[GW (G0W0 from PBE)] Mg2SSe (space group P3m1), +2% [0001] uniaxial strain: theoretical E_g^dir = 4.301 eV
[DFT (PBE)] BaPbZr2O6 (space group Pmm2), sheared by +2.25% between the [001] and [100] axes: theoretical E_g^dir = 3.569 eV
[HSE06@PBE] Zn6S5Se (space group P3m1), (0001) in-plane biaxial strain of -3%: theoretical E_g^dir = 2.627 eV
[LAK] BaGe2O5 (space group P-1): theoretical E_g^dir = 3.278 eV
[PBE0@PBE] InGa3Al2P6 (space group Cm): theoretical E_g^dir = 2.715 eV
[HSE06@PBE] AlIn2GaO6 (space group R3): theoretical E_g^dir = 3.656 eV
[PBE0@PBE] SnSi2O6 (space group C2), under 16 GPa: theoretical E_g^dir = 6.049 eV
[DFT (PBE)] Mg3ZnO4 (space group Pm-3m): theoretical E_g^dir = 3.434 eV
[r2SCAN meta-GGA] Al4PSb3 (space group Pmm2), (001) in-plane biaxial strain of -1%: theoretical E_g^dir = 0.953 eV
[DFT (PBE)] SnSi6C7 (space group R3m), (11-20) plane strained biaxially by +2%, remaining dimensions unchanged: theoretical E_g^dir = 2.113 eV
[GW (G0W0 from PBE)] HfSiO4 (space group F-43m), -1.5% biaxial strain in the (001) plane: theoretical E_g^dir = 6.919 eV
[GFN1-xTB (tight binding)] Ge3Si (space group P3m1), sheared by +2.25% between the [0001] and [11-20] axes: theoretical E_g^dir = 0.330 eV
[PBEsol+D3(BJ)] clinocervantite (SbO2), +1.6% [001] uniaxial strain: theoretical E_g^dir = 2.053 eV; vs lab value: unstrained SbO2 (Pna21): band gap = 3.26 eV (powder, UV-vis absorption at room temperature)
[DFT (PBE)] YSc4InN6 (space group C2/m): theoretical E_g^dir = 1.512 eV
[DFT (PBE)] ZnSnO2 (space group P4mm): theoretical E_g^dir = 1.921 eV
[DFT (PBEsol)] monoclinic ZrO2 (space group P21/c): theoretical E_g^dir = 3.619 eV; vs lab value: smallest direct gap = 5.3 eV (monoclinic, electron energy loss spectroscopy)
[DFT (PBE)] GaInN2 (space group Cm): theoretical E_g^dir = 0.676 eV; vs lab value: In0.5Ga0.5N (alloy, wurtzite, P63mc): band gap = 1.75 eV (film, 295 K, optical absorption)
[DFT-LDA] InAl3N2P2 (space group Pm), using the GaAl3N2P2 cell parameters (remark: doubtful: the gap is so narrow that the bands may be crossed or inverted): theoretical E_g^dir = 0.140 eV
[PBE+D3] Mg2Ge (space group Fm-3m), using the Mg2Sn cell parameters: theoretical E_g^dir = 0.217 eV; vs lab value: unstrained Mg2Ge (Fm-3m): smallest direct gap = 1.64 eV
[HSE06@PBE] Ge2O3H2 (space group R-3): theoretical E_g^dir = 6.375 eV
[DFT (PBEsol)] In3GaS4, sheet, -1% biaxial strain in its plane: theoretical E_g^dir = 2.254 eV
[B3LYP+D3(BJ)-ATM] Ga3AlN4 (space group R-3m): theoretical E_g^dir = 3.236 eV; vs lab value: Ga3AlN4 (alloy, P63mc): band gap = 3.95 eV (film, 106 nm, 300 K, spectroscopic ellipsometry)
[WC] CdZnSSe (space group Pmm2): theoretical E_g^dir = 0.707 eV; vs lab value: Cd0.5Zn0.5S0.5Se0.5 (wurtzite, P63mc): band gap = 2.45 eV (film, 300 K, optical transmission)
[HSE06@PBE] CuPt-ordered GaAlAs2, (0001) in-plane biaxial strain of +1%: theoretical E_g^dir = 1.141 eV